DFT results

crystal	symmetry	case	observed	functional	volume per atom [Å³ per atom]
monoclinic Ge3Ir2Ni2Si	Pm, no. 6	pressurized to 16 GPa	-	DFT-PBEsol	13.0
M-type LuO4Ta	C2/c, no. 15	-	LuO4Ta (P2/c): volume 11.92 Å³/atom (diffraction)	DFT-PBE	12.2
rhombohedral CuFeO6Sn2	R3, no. 146	-	-	MACE-MPA-0 (machine-learned potential)	12.0
rhombohedral NbSe2	R3m, no. 160	pressurized to 8 GPa	NbSe2 (R3m) at ambient pressure: volume 21.62 Å³/atom (diffraction)	optB88-vdW	20.0
CuAu-ordered InGaSb2	P-4m2	-4.5% biaxial strain in the (110) plane	-	DFT-PBE	31.6
luzonite-type As4Ga3In	-	-	-	DFT-r2SCAN	24.1
trigonal HfMoSe2Te2	P3m1, no. 156	-	-	r2SCAN+rVV10	25.3
zinc-blende GeSn	-	-	-	GFN1-xTB (tight binding)	28.3
rhombohedral GeO8Si3	R-3, no. 148	-	-	CHGNet 0.3.0 (machine-learned potential)	7.9
orthorhombic GeO3Sn	Amm2, no. 38	-	-	DFT-PBEsol	13.9
Pb2TiZrO6	Fm-3m	-	-	DFT-PBE	13.5
GaN	-	-2% (0001) biaxial strain	unstrained GaN (P63mc): volume 11.52 Å³/atom (diffraction)	AM05	11.2
monoclinic Al3CoNi2	P2/m, no. 10	-	-	DFT-PBE	12.0
orthorhombic Cd3MgSe4	Cmmm, no. 65	-	-	DFT-PBEsol	21.9
cubic LuNi4Sn	F-43m, no. 216	+1.5% (001) biaxial strain	unstrained LuNi4Sn (F-43m): volume 14.18 Å³/atom (diffraction)	DFT-PBE	14.5
trigonal LaO6TaV	P312, no. 149	-	-	PET-OMat-S (machine-learned potential)	13.7
monoclinic MoO6W	P21, no. 4	-1% (001) biaxial strain	-	DFT-PBEsol	13.9
rhombohedral CoOPdSe	R3m, no. 160	-	-	DFT-PBEsol	13.7
hexagonal MoS4Zr	P-6m2, no. 187	-	-	rev-vdW-DF2	19.9
rhombohedral Ge4NiRu	R-3m, no. 166	-	-	DFT-PBE	16.6
AgCu2Al3O6	C2/m	-	-	DFT-PBEsol	10.3
Ba2Mg3MnCd4	P4/nmm	-	-	DFT-PBE	28.9
Pt	-	-	volume 15.09 Å³/atom (diffraction)	DFT-PBEsol	15.0
tetragonal C2NbTa	P4/mmm, no. 123	-	-	DFT-PBE	11.2